ThOSe (P4/nmm): calculated and measured properties

### Debye temperature
| source | value | notes |
|---|---|---|
| lab | 368 K | PbFCl type, calorimetric, extrapolated to 0 K |
| DFT (PBEsol) | 328.2 K | calculated |
| DFT (r2SCAN) | 322 K | calculated |
| SevenNet-l3i5 (machine-learned potential) | 278.9 K | calculated |

### Lattice constant c
| source | value | notes |
|---|---|---|
| lab | 7.01 Å | - |
| lab | 7.02 Å | 100 K, diffraction |
| RPBE | 7.177 Å | calculated |
| DFT (LDA) | 6.929 Å | calculated |
| rVV10 | 7.177 Å | calculated |
| vdW-DF3-opt2 | 7.042 Å | calculated |
| DFT (r2SCAN) | 7.069 Å | calculated |
| DFT (PBE) | 7.104 Å | calculated |
| AM05 | 7.004 Å | calculated |
| BLYP | 7.27 Å | calculated |
| DFT (PBEsol) | 6.988 Å | calculated |
| B3LYP | 7.185 Å | calculated |
| PBE0 | 7.055 Å | calculated |
| SCAN | 7.056 Å | calculated |
| hybrid DFT (HSE06) | 7.042 Å | calculated |
| HSE06+D3 | 6.942 Å | calculated |

### Lattice constant a
| source | value | notes |
|---|---|---|
| lab | 4.04 Å | PbFCl type |
| lab | 4.038 Å | PbFCl type, X-ray diffraction |
| vdW-DF3-opt2 | 4.023 Å | calculated |
| HSE06+D3 | 3.98 Å | calculated |
| rev-vdW-DF2 | 4.027 Å | calculated |
| PBE0 | 4.018 Å | calculated |
| BLYP | 4.092 Å | calculated |
| AM05 | 3.997 Å | calculated |
| r2SCAN+D4 | 4.03 Å | calculated |
| DFT (PBEsol) | 3.997 Å | calculated |
| LAK | 4.074 Å | calculated |
| DFT (PBE) | 4.038 Å | calculated |
| DFT (r2SCAN) | 4.039 Å | calculated |
| DFT (LDA) | 3.975 Å | calculated |
| BEEF-vdW | 4.054 Å | calculated |
| hybrid DFT (HSE06) | 4.016 Å | calculated |